{"compound": "monoclinic YScSi2O7", "space_group": "C2", "system": "+3.6% shear, axes [010] and [100]", "method": "GW (G0W0 from PBE)", "theoretical band gap [eV]": 7.6}
{"compound": "cubic Li7AgO4 (lithium silver oxide)", "space_group": "P-43m", "method": "rSCAN", "mean electron effective mass [m_e]": 0.56}
{"compound": "tetragonal Fe-Co-Mn compound Fe3Co2Mn", "space_group": "P4/mmm", "method": "WC", "net magnetic moment [μB/atom]": 2.0}
{"compound": "monoclinic Ag-Cu-Sn compound Ag5CuSn2", "space_group": "Pm", "system": "+1% strain applied along the [001] axis", "method": "RPBE", "theoretical band gap [eV]": 0.0}
{"compound": "ellisite (Tl3AsS3)", "method": "HSEsol", "theoretical band gap [eV]": 1.6}
{"compound": "SnSSe", "space_group": "P2/m", "system": "+1% uniaxial strain along [001]", "method": "PBE+D3(BJ)", "lowest optical phonon at the zone centre (negative if imaginary) [cm⁻¹]": 63.76}
{"compound": "WMoAl10", "space_group": "P312", "system": "at 16 GPa", "method": "PBE", "density of states within about 0.4 eV of the Fermi level [states/eV per atom]": 0.163}
{"compound": "cubic perovskite BaFeO3", "method": "r2SCAN", "net magnetic moment [μB/atom]": 0.8, "experiment": "saturation moment per atom = 0.7 μB (cubic perovskite, powder, in a saturating field, magnetisation)"}
{"compound": "Ta2Br", "space_group": "C2/m", "method": "SevenNet-l3i5 (machine-learned potential)", "shear modulus (Hill average) [GPa]": 20.27, "Young's modulus (Hill average) [GPa]": 58.06, "Poisson's ratio (Hill average)": 0.432, "longitudinal speed of sound in a polycrystal [km/s]": 3.686, "transverse speed of sound in a polycrystal [km/s]": 1.274, "elastic Debye temperature [K]": 160.0}
{"compound": "SnPbSeTe", "space_group": "P21/m", "system": "-2.4% biaxial strain in the (100) plane", "method": "PET-OMAD-S (machine-learned potential)", "energy relative to the unstrained cell [meV/atom]": 9.473, "mean in-plane stress, positive in tension [GPa]": -2.216}
{"compound": "alpha-magnesium orthosilicate", "system": "4.5 GPa", "method": "rigid-ion Morse (force field)", "volume [Å³/atom]": 10, "experiment": "Mg2SiO4 (Pnma) at ambient pressure: volume = 10.33 Å³/atom (298 K, diffraction)"}
{"compound": "cubic ordered ZnTe0.75S0.25", "space_group": "P-43m", "method": "Stillinger-Weber (force field)", "volume [Å³/atom]": 26}